Simulation summary

With MACE-MPA-0 (machine-learned potential), we obtain for chalcopyrite AlCuSe2 an E_form of -0.64 eV/atom.

Calculations on a La-on-Ba substitution in CuBa2HgO4 in P4/mmm, #123 (1 in 8) with DFT-PBEsol yield a mean density of states in a window of roughly ±0.4 eV centred on EF of 0.160 states/eV per atom.

With DFT-PBE, we obtain for a slab cut parallel to the (100) plane of GaMnNi2 (about 8 Å thick ({110} on the underlying tetragonal axes), with Re for the outermost Mn) a total magnetic moment per atom of 0.60 Bohr magnetons per atom.

With DFT-PBEsol, we obtain for the (10-10) surface plane of C14 Laves phase Cu3Mg2Si (12.9 Å film) a theoretical energy gap of 0.00 eV.

Calculations on GeSiO4 in Pc, #7 with DFT-PBEsol yield a separation of the closest pair of atoms of 1.619 Å.

Calculations on MgSr7 in P-6m2, #187 with DFT (LDA) yield a highest Gamma-point phonon wavenumber of the calculated cell of 124.4 cm-1 and a ΔE_mix vs. P63/mmc Sr and P63/mmc Mg of 16.54 meV/atom.

Calculations on cubic Rh2CuO4 with DFT-PBEsol yield an E_form of -0.72 eV/atom.

Calculations on SnPb4MgSe5S in Pm, #6 with DFT (LDA) yield an E_form of -0.69 eV/atom.

Calculations on NaK3Te2O6 in P-3, #147 with MS2 (remark: doubtful: it includes the strain energy of another functional's geometry) yield a K2TeO3–Na2TeO3 mixing energy (P-3 endmembers as reference) of 12.15 meV/atom.

Calculations on Ge with DFT (LDA) (remark: doubtful) yield a mean density of states in a window of roughly ±0.2 eV centred on EF of 0.016 states/eV per atom.

Calculations on a sheet of Pb2Sn2I3Br5 with DFT-PBE (remark: doubtful: the cells may differ in a second way, such as a distortion that only some of them made, so their differences needn't come from the stated change) yield an E_vac − E_CBM of 4.17 eV.

With DFT-PBE, we obtain for the (1 0 0) surface plane of Ni2CoSi6 in I4/mmm, #139 (5.7 Å film) a work function of 4.92 eV.

With SevenNet-l3i5+D3(BJ) (machine-learned potential), we obtain for Ti2GeO6 in C2, #5 an elastic-constant Debye temperature TD of 262.9 K.

With DFT-PBE, we obtain for LiBaBi in P-62m a mean atomic volume of 34.3 Å^3/atom.

With revPBE+D3(BJ), we obtain for SnSSe in P3m1 a mean atomic volume of 23.5 Å^3/atom.

With optB88-vdW, we obtain for BiSc2O4Br in P4/mmm, #123 a theoretical lowest direct band-gap energy E_dir of 2.438 eV.

With PBE+D3(BJ), we obtain for ReMoS2Se2 in Cm, #8 an E_form of -0.55 eV/atom.

Calculations on a slab cut parallel to the (110) plane of MgO (about 7 Å thick, with Zn for the outermost Mg) with HSE06@PBE yield an ionization potential (IP) of 7.10 eV.

Calculations on TaCrO4 in I-4m2, #119 with DFT-PBE yield a lattice constant a of 3.923 Å, a length of lattice vector c of 9.577 Å, a calculated density of 6.690 g/cm3, a mean NN distance of 1.993 Å and a mean separation ⟨d⟩ between tantalum and its 6 closest neighbors of 1.993 Å.

Calculations on ScYB4 in Pmmm, #47 with DFT-PBEsol yield a mean atomic volume of 10.9 Å^3/atom.

With DFT-PBE, we obtain for a Sn-on-Ti substitution in rhombohedral TiBaO3 in R3m, #160 (1 in 7) a lattice constant a of 5.761 Å, a length of lattice vector c of 7.094 Å, a ⟨d⟩ from the doped site to its 3 NNs of 2.075 Å and a lattice volume change on a per-atom basis of 0.845 %.

Calculations on a 2D form of SnTiSe4 in C2/m, #12 (2 layers) with PBE+D3(BJ) yield a cleaving energy of 0.42 J m-2.

With HSE06@PBE, we obtain for a neutral Se vacancy (site 4 of 4) in SnGe3Se4 in Pm, #6 (32-atom cell) a theoretical largest energy gap near the Fermi level of 0.837 eV and a theoretical occupied-unoccupied gap of 0.837 eV.

Calculations on Ru3Pt2 in I4/mmm, #139 (under -0.8% of biaxial strain in the (001) plane) with DFT-PBE yield a mean density of states in a window of roughly ±0.4 eV centred on EF of 1.106 states/eV per atom.

Calculations on TaHfS2Se2 in Pm, #6 with DFT-PBEsol (remark: doubtful: it includes the strain energy of another functional's geometry) yield an E_form of -1.18 eV/atom.

With DFT-r2SCAN, we obtain for the (10-10) surface plane of V2ZrN3 in P-3m1, #164 (10.5 Å film) a mean NN distance of 2.002 Å, a vertical distance between the film's topmost and bottommost nuclei of 9.423 Å and a separation of the closest pair of atoms of 1.857 Å.

With MACE-MPA-0 (machine-learned potential), we obtain for ZnSiO3 in C2/m a mean atomic volume of 9.9 Å^3/atom. As measured, ZnSiO3 (C2/c) has a volume of 11.05 Å³/atom (diffraction).

Calculations on Al2GaP3 in Cc, #9 with SevenNet-l3i5+D3(BJ) (machine-learned potential) yield a mean atomic volume of 20.2 Å^3/atom.

Calculations on a neutral Si vacancy (site 4 of 4) in Pt3IrSi4 in Pm, #6 (32-atom cell) with DFT-r2SCAN yield an average outward relaxation of the first-neighbor shell around the defect of -0.013 Å and a displacement d_max of the most displaced host atom of 0.172 Å.

Calculations on a Mg-on-Fe substitution in FeTiO3 in R3c, #161 (1 in 8) with DFT-PBE yield a lattice constant a of 5.110 Å, a length of lattice vector c of 13.85 Å, a ⟨d⟩ from the doped site to its 6 NNs of 2.098 Å and a lattice volume change on a per-atom basis of 0.201 %.

Calculations on Zn substituting for Al (next to 8 Al, 2 Nb and 2 Ta) in TaNbAl6 in C2/m (1 in 18) with DFT-PBEsol yield a lattice constant a of 9.367 Å, a cell length b of 3.826 Å, a length of lattice vector c of 7.651 Å, a ⟨d⟩ from the doped site to its 12 NNs of 2.807 Å and a lattice volume change on a per-atom basis of -0.130 %.

Calculations on WC-type MoN in P-6m2 with PBE+SOC yield a mean density of states in a window of roughly ±0.4 eV centred on EF of 0.568 states/eV per atom.